tetragonal YC2 (-1% uniaxial strain parallel to [110]) was studied in r2SCAN, where its volume equals 13.8 Å³/atom. In the lab, unstrained YC2 (I4/mmm) shows a volume of 13.95 Å³/atom (diffraction).

GeTiO3 [P4mm, No. 99] (pressure: 4 GPa) was studied in r2SCAN, where its volume equals 11.9 Å³/atom.